We ran PBEsol+D4 on Na2ZnSiSe4 (I-42m) and found that its atomic volume is 21.3 Å3/atom.
We ran GFN1-xTB (tight binding) on epsilon-OTi and found that its atomic volume is 10.1 Å3/atom. Measurements on OTi (Fm-3m) find a volume of 9.89 Å³/atom (diffraction).